We ran PBE on hexagonal Mg₅Co₉P₇ (P6̄, #174) (ε_[0001] = -1%, uniaxial) and found that its density of states within about 0.4 eV of the Fermi level is 0.676 states/eV per atom, its energy relative to the unstrained cell is 0.543 meV/atom and its uniaxial stress, positive in tension is -1.580 GPa.
When monoclinic LuLaTa₂O₈ (P2, #3) is calculated with SevenNet-l3i5 (machine-learned potential), the lowest optical phonon at the zone centre (negative if imaginary) is 39.40 cm⁻¹.
When rock-salt InN (Fm-3m) is calculated with LDA, the bulk modulus is 189 GPa. As measured, it has a bulk modulus of 163 GPa (rock-salt, high-pressure phase, zero-pressure value, energy-dispersive XRD).
When hexagonal CuSe (+2.4% biaxial strain parallel to (0001)) is calculated with revPBE, the density of states within about 0.4 eV of the Fermi level is 0.367 states/eV per atom.
When chloromagnesite (MgCl₂) is calculated with r2SCAN+D3(BJ)-ATM, the bulk modulus is 23 GPa.
When Bi4Ti3O12 (C2/m) (+1.6% biaxial strain in the (001) plane) is calculated with PBE, the longest distance from O to its first shell of neighbours is 2.898 Å and the strain normal to the (001) plane is -1.055 %.
We ran PBEsol on trigonal Hf₃Mo₂CrN₆ (P3m1, #156) (ε_[112̄0] = +1%, uniaxial) (remark: not the ground state) and found that its lattice constant a is 2.961 Å, its lattice constant c is 16.67 Å, its density is 11.26 g/cm³, its mean distance to the nearest neighbour is 2.181 Å, its shortest distance from Hf to its first shell of neighbours is 2.212 Å and its longest distance from Hf to its first shell of neighbours is 2.272 Å.
We ran optB88-vdW on lonsdaleite Si and found that its lowest optical phonon at the zone centre (negative if imaginary) is 105.0 cm⁻¹.
When Pb2TiVS6 (Pmm2) (+1.6% biaxial strain in the (001) plane) is calculated with r2SCAN, the largest spin moment on one atom is 1.143 μB.
We ran MACE-MPA-0 (machine-learned potential) on tetragonal MgY₂GeO₆ (P4/mmm, #123) (remark: without LO-TO splitting) and found that its highest zone-center phonon is 805 cm⁻¹.
We ran optB88-vdW on rhombohedral Co₃Cu₃Sn₂ (R3̄m, #166) and found that its density of states within about 0.2 eV of the Fermi level is 1.091 states/eV per atom, its spin polarisation near the Fermi level is -61.62 % and its largest spin moment on one atom is 1.565 μB.
We ran rev-vdW-DF2 on CrSBr (Pmmn) (at 2 GPa) and found that its magnetic moment is 1.00 μB per atom. Experimentally, CrSBr (orthorhombic layered van der Waals, Pmmn) at ambient pressure has a saturation moment per atom of 0.9167 μB (single crystal, in a saturating field, magnetization).
When tetragonal SnZnSe₂ (P4mm, #99) (at 2 GPa) is calculated with PBE+D3(BJ), the lattice constant a is 4.989 Å, the lattice constant c is 11.31 Å, the density is 6.053 g/cm³, the mean distance to the nearest neighbour is 2.646 Å and the mean distance from the Se site to its 4 nearest neighbours is 2.679 Å.
When Hg8S2Se3Te3 (Pm) is calculated with Stillinger-Weber (force field), the bulk modulus is 50 GPa.
We ran PBE on MnBC (P-6m2) and found that its volume is 8.2 Å³ per atom.
We ran PBEsol on tetragonal ordered Ta₀.₅Nb₀.₅Ga₃ (P4/mmm, #123) (-1.5% biaxial strain parallel to (001)) and found that its volume is 15.2 Å³ per atom.